DFT results

rMS-RPBEl predicts that tetragonal LaNiAl₃ in I4̄m2, No. 119 has a density of states N(E) averaged over approximately E_F ± 0.2 eV of 0.576 states/eV per atom.
TM predicts that orthorhombic MgZr₃Pt₂CuAl₂ in Amm2, No. 38 has a density of states N(E) averaged over approximately E_F ± 0.2 eV of 0.399 states/eV per atom.
DFT (PBEsol) predicts that orthorhombic V₅Pd in Cmmm, No. 65 (uniaxially strained by -2.25% along [001]) has a density of states N(E) averaged over approximately E_F ± 0.2 eV of 0.866 states/eV per atom, a strain energy per atom of 4.351 meV per atom and a stress along the uniaxial loading direction (positive for tension) of -5.125 GPa.
HSE06 hybrid DFT gives trigonal MgYIr₂Ga₂ in P3̄m1, No. 164 (+1% isotropic strain within the (0001) plane) a density of states N(E) averaged over approximately E_F ± 0.2 eV of 0.170 states/eV per atom, a strain energy per atom of 3.431 meV per atom and a half-trace of the in-plane stress tensor (compression negative) of 3.079 GPa.
DFT (PBEsol) predicts that orthorhombic La₂Ag₄ZnIn₃ in Amm2, No. 38 (remark: doubtful) has a density of states N(E) averaged over approximately E_F ± 0.2 eV of 0.655 states/eV per atom.
r2SCAN+SOC predicts that tetragonal ZrTa₃Ge₂ in I4mm, No. 107 has a density of states N(E) averaged over approximately E_F ± 0.2 eV of 0.322 states/eV per atom.
HSE06 hybrid DFT predicts that tetragonal GeTa₂C₂Sn in I4̄m2, No. 119 has a density of states N(E) averaged over approximately E_F ± 0.2 eV of 0.570 states/eV per atom.
r2SCAN+SOC gives TiNb3C2N2 in P4/mmm a density of states N(E) averaged over approximately E_F ± 0.2 eV of 0.372 states/eV per atom.
DFT (PBEsol) gives rock-salt ZrN (uniaxially strained by +2.4% along [001]) a density of states N(E) averaged over approximately E_F ± 0.2 eV of 0.333 states/eV per atom, an average electron speed at the Fermi level of 10.01 10⁵ m/s, an unscreened plasma energy averaged over polarisation directions of 8.814 eV, a ħω_p,ab of 8.910 eV, an unscreened plasma frequency along c of 8.617 eV and an orientationally averaged ρλ figure of merit of 6.651 10⁻¹⁶ Ω m². As measured, ZrN (Fm-3m) has a plasma energy of 8.08 eV (film, Drude-Lorentz fit to a published dielectric function) and a plasma energy of 8.07 eV (film, 295 K, Drude-Lorentz fit to published optical spectra).
r2SCAN+SOC gives tetragonal Mo₅RhAl₂ in P4̄m2, No. 115 a density of states N(E) averaged over approximately E_F ± 0.2 eV of 0.702 states/eV per atom.
rSCAN gives cubic AuCuSb in F4̄3m, No. 216 a density of states N(E) averaged over approximately E_F ± 0.2 eV of 0.334 states/eV per atom and an average electron speed at the Fermi level of 9.635 10⁵ m/s.
DFT (PBEsol) gives NbPd2Zn3 in P4mm a density of states N(E) averaged over approximately E_F ± 0.2 eV of 0.485 states/eV per atom, a polycrystalline shear modulus in the Voigt-Reuss-Hill approximation of 57.98 GPa, a Young's modulus (Voigt–Reuss–Hill average) of 153.9 GPa, an elastic tensor component C11 of 220.5 GPa, an elastic tensor component C12 of 116.9 GPa and an elastic tensor component C13 of 126.8 GPa.